At the PET-OMAD-S (machine-learned potential) level, Hg3STe2 in Imm2, orthorhombic shows a bulk modulus K of 45 GPa.
According to DFT-LDA, Cu6GaSb in Pmm2 (at 10 GPa) has a DOS near E_F (about ±0.2 eV) of 0.256 states/eV per atom.
According to DFT-LDA, CoNiAgCu in Pmm2, orthorhombic (ε = +1% along [001], all other strain components zero) has a DOS near E_F (about ±0.2 eV) of 1.151 states/eV per atom, a mean magnitude of the group velocity on the Fermi surface of 2.365 10⁵ m/s, a spin polarization near the Fermi level of -64.58 %, a largest local spin magnetic moment μ_spin of 1.559 Bohr magnetons, a magnetocrystalline anisotropy per atom (positive favours an easy axis over an easy plane) of 0.068 meV/atom and a MAE density (easy axis if positive) of 0.908 MJ/m³.
At the rVV10 level, C4Br4S3 in P-1, triclinic (pressure: 1 GPa) (remark: doubtful: two programs disagree under rVV10) shows a directionally averaged hole effective mass (harmonic mean) of 2.663 m_e.
According to PET-OMat-S (machine-learned potential), α-WB in I41/amd (+1% biaxial strain in the (110) plane) has a mean atomic volume of 10.6 Å3/atom. Experiment gives unstrained WB (I41/amd) a volume of 10.27 Å³/atom (diffraction).
At the DFT (PBEsol) level, LuBiO2 in R-3m, rhombohedral shows a DOS near E_F (about ±0.2 eV) of 0.129 states/eV per atom.
According to hybrid DFT (HSE06), MnZn2Al6 in P-62c, hexagonal has a DOS near E_F (about ±0.4 eV) of 0.348 states/eV per atom, a spin polarization near the Fermi level of -9.71 % and a largest local spin magnetic moment μ_spin of 3.720 Bohr magnetons.
According to HISS, C7H3IN4 in P21, monoclinic (pressure: 3 GPa) has an electron band mass of 2.88 m_e.